{"formula": "La2Rh4FeP3", "sg": "P-4m2", "xc": "PET-OMat-S (machine-learned potential)", "V/N [A^3/atom]": 17.1}
{"formula": "Mn2B", "sg": "I4/mcm", "xc": "DFT-PBEsol", "V/N [A^3/atom]": 8.6, "experimental value": "volume 9.29 Å³/atom (diffraction)"}
{"formula": "Ti2GaC", "sg": "R3m", "xc": "r2SCAN+SOC", "V/N [A^3/atom]": 13.6}
{"formula": "Y3C", "sg": "R-3m", "case": "at p = 0.5 GPa", "xc": "DFT (r2SCAN)", "V/N [A^3/atom]": 25.5}
{"formula": "Na2H16SO12", "sg": "P-1", "case": "+1.5% equibiaxial strain in (001)", "xc": "HSE06+D3", "V/N [A^3/atom]": 8.5, "experimental value": "unstrained Na2H16SO12 (P-1): volume 8.45 Å³/atom (293 K, diffraction)"}
{"formula": "Pt5NiPdSi2", "sg": "I-4m2", "xc": "PET-OMat-S (machine-learned potential)", "V/N [A^3/atom]": 16.2}
{"formula": "LaP2", "sg": "Fm-3m", "xc": "rSCAN", "V/N [A^3/atom]": 26.5, "experimental value": "LaP2 (Cc): volume 22.77 Å³/atom (diffraction)"}
{"formula": "Ag2In2Te3S", "sg": "C2", "xc": "DFT-PBEsol", "V/N [A^3/atom]": 30.4}
{"formula": "HfSiO4", "sg": "F-43m", "case": "+2.4% [110] uniaxial strain", "xc": "DFT-PBEsol", "V/N [A^3/atom]": 23.1, "experimental value": "unstrained HfSiO4 (I41/amd): volume 10.73 Å³/atom (diffraction)"}
{"formula": "AuAlGeSe4", "sg": "I-4", "xc": "WC", "V/N [A^3/atom]": 24.0}
{"formula": "Ag2Al", "sg": "Cmmm", "xc": "SevenNet-l3i5 (machine-learned potential)", "V/N [A^3/atom]": 17.2}
{"formula": "Sb2Te3", "sg": "R-3m", "xc": "rev-vdW-DF2", "V/N [A^3/atom]": 31.9}
{"formula": "ordered Hf0.5Ti0.5Ag5", "sg": "I4/mmm", "xc": "DFT-PBEsol", "V/N [A^3/atom]": 16.9}
{"formula": "Fe2P2O7", "sg": "P21/c", "xc": "PET-OMat-S (machine-learned potential)", "V/N [A^3/atom]": 11.5, "experimental value": "volume 10.37 Å³/atom (296 K, diffraction)"}
{"formula": "SC16 GaAs", "sg": "Pa-3", "xc": "DFT (r2SCAN)", "V/N [A^3/atom]": 21.1, "experimental value": "GaAs (F-43m): volume 22.59 Å³/atom (diffraction)"}
{"formula": "BaLa2Ir", "sg": "R-3m", "xc": "vdW-DF-cx", "V/N [A^3/atom]": 36.4}
{"formula": "MoSn3S5Se3", "sg": "Cm", "xc": "SevenNet-0 (machine-learned potential)", "V/N [A^3/atom]": 25.1}
{"formula": "MnCr2PbSe6", "sg": "R3", "xc": "DFT-PBEsol", "V/N [A^3/atom]": 21.3}
{"formula": "scheelite-type BaWO4", "sg": "I41/a", "xc": "hybrid DFT (HSE06)", "V/N [A^3/atom]": 17.0}
{"formula": "BaAl2In2O7", "sg": "P63/m", "case": "at p = 4.5 GPa", "xc": "MACE-MPA-0 (machine-learned potential)", "V/N [A^3/atom]": 14.0}
{"formula": "In5N2Sb3", "sg": "Imm2", "xc": "DFT-PBEsol", "V/N [A^3/atom]": 23.0}
{"formula": "Ba2Mg4GaSn3", "sg": "P-4m2", "case": "+1% [001] uniaxial strain", "xc": "DFT (r2SCAN)", "V/N [A^3/atom]": 28.5}
{"formula": "La4ZnCd2HgSi4", "sg": "C2", "case": "at p = 6 GPa", "xc": "DFT (r2SCAN)", "V/N [A^3/atom]": 22.8}
{"formula": "LaYTa2O8", "sg": "I-4", "xc": "hybrid DFT (HSE06)", "V/N [A^3/atom]": 13.2}